Crystal & Symmetry & Method & Average volume per atom [Å³ per atom] & measured \\
\hline
HfMn & Pm$\bar{3}$m & r2SCAN & 17.8 & - \\
C$_{17}$H$_{10}$F$_{5}$FeNO & P2$_{1}$ & r2SCAN+rVV10 & 9.7 & - \\
LaMoN3 & P4mm & r2SCAN & 13.7 & - \\
SrCuThSe$_{4}$ & P2$_{1}$/m & r2SCAN+rVV10 & 24.7 & - \\
MnCo$_{4}$In & F$\bar{4}$3m & r2SCAN & 13.0 & - \\
Y$_{2}$ScAgO & P4/mmm & r2SCAN & 19.9 & - \\
Ni$_{2}$B & C2/m & r2SCAN & 8.9 & Ni2B (I4/mcm): volume 8.82 Å³/atom (diffraction) \\
K6AtCl5 & C2/m & r2SCAN+rVV10 & 32.9 & - \\
C$_{8}$H$_{11}$ClN$_{4}$S & P$\bar{1}$ & r2SCAN+rVV10 & 9.9 & - \\
BaSnP$_{2}$ & C2/c & r2SCAN+rVV10 & 28.9 & - \\
Br₂Rb₂S₂U & I4/mmm, #139 & r2SCAN+rVV10 & 34.3 & - \\
MgMnAu6 & C2/m & r2SCAN & 17.1 & - \\